DFT results

- sodium orthothioborate [#15]: PET-OMat-S (machine-learned potential) ΔEf -1.0 eV/atom
- HfMoN2 [#187]: PBE (remark: doubtful: it includes the strain energy of another functional's geometry) ΔEf -1.0 eV/atom
- GePt3Si [#63]: RPBE (remark: doubtful: it includes the strain energy of another functional's geometry) ΔEf -0.5 eV/atom
- Cd2Zn3S4Se [R3m]: MS2 (remark: doubtful: it includes the strain energy of another functional's geometry) ΔEf -0.7 eV/atom
- PtSe4Sn [#10], free-standing 2D crystal, 1 ML: optB88-vdW (remark: doubtful: it includes the strain energy of another functional's geometry) ΔEf -0.3 eV/atom
- ordered Sr1.5Ca2.5InBi [#42]: PBE ΔEf -0.5 eV/atom
- CGe7Si8 [#6]: PBE ΔEf 0.1 eV/atom
- Pt4Tl2Bi3I3 [Cm]: r²SCAN+D3(BJ) ΔEf -0.3 eV/atom
- tetragonal strontium titanium oxide [#140]: PBE ΔEf -3.1 eV/atom; vs experiment: SrTiO3 (Pm-3m): formation enthalpy -1672.4 kJ/mol, or -3.4666 eV/atom (298 K)
- Ge2Ni2PdPtSi2 [#6]: PET-OMat-S (machine-learned potential) ΔEf -0.4 eV/atom
- Co3RuSi8 [#65]: MACE-MPA-0 (machine-learned potential) ΔEf -0.4 eV/atom
- ordered Si0.5Ge0.3Sn0.2 [#44]: PBE (remark: doubtful: it includes the strain energy of another functional's geometry) ΔEf 0.1 eV/atom
- C2TaTi [#166]: PBEsol ΔEf -0.9 eV/atom
- CoNbO4 [#12]: BLYP (remark: doubtful: it includes the strain energy of another functional's geometry) ΔEf -2.1 eV/atom
- cadmium monoantimonide [#61]: PET-OMAD-S+D3(BJ) (machine-learned potential) ΔEf 0.0 eV/atom; vs experiment: formation enthalpy -14.4 kJ/mol (298 K)
- ordered Mg0.75Zn0.25F2 [#71]: SevenNet-l3i5 (machine-learned potential) ΔEf -3.3 eV/atom
- CdCl2-type manganese dichloride: rev-vdW-DF2 (remark: not the ground state) ΔEf -1.2 eV/atom; vs experiment: formation enthalpy -481.4 kJ/mol (298 K, quoted from the National Bureau of Standards tables)
- MoN2V [#164]: PBEsol ΔEf -1.0 eV/atom
- Ga2ScN3 [Cm]: AM05 (remark: doubtful: it includes the strain energy of another functional's geometry) ΔEf -0.8 eV/atom
- W2PN3 [Cm]: PBEsol ΔEf -0.3 eV/atom
- Ge2NiRu [#123]: PBEsol ΔEf -0.2 eV/atom
- yttrium orthotantalate [#4]: LDA (remark: doubtful: it includes the strain energy of another functional's geometry) ΔEf -3.7 eV/atom; vs experiment: YTaO4 (M' monoclinic, P2/c): formation enthalpy -2067 kJ/mol (powder, 298 K, oxide melt solution calorimetry with literature oxide enthalpies)
- MoReS8Ta2 [#8], free-standing 2D crystal, 1 ML: PBE+D3(BJ) ΔEf -0.9 eV/atom
- In2AlGaS6 [R3]: MACE-MPA-0 (machine-learned potential) ΔEf -0.6 eV/atom
- Ga3PSb2 [#44]: PBE ΔEf -0.2 eV/atom
- ordered BaSn0.5Ge2.5 [#38]: PET-OMAD-S (machine-learned potential) ΔEf -0.4 eV/atom
- rhombohedral germanium(II) selenide, free-standing 2D crystal, 1 ML: rSCAN (remark: doubtful: it includes the strain energy of another functional's geometry) ΔEf -0.1 eV/atom
- cesium hexachloropalladate [#225]: PET-MAD-S 1.6 (machine-learned potential) ΔEf -1.5 eV/atom
- Pd3PtS4 [#69]: PBEsol ΔEf -0.4 eV/atom
- HgS2Ta [#166]: PET-MAD-S 1.6 (machine-learned potential) ΔEf -0.9 eV/atom
- PdSSe [#29]: PET-OMAD-S (machine-learned potential) ΔEf -0.3 eV/atom
- ordered Al0.25Ga0.75As [#221]: PBE ΔEf -0.1 eV/atom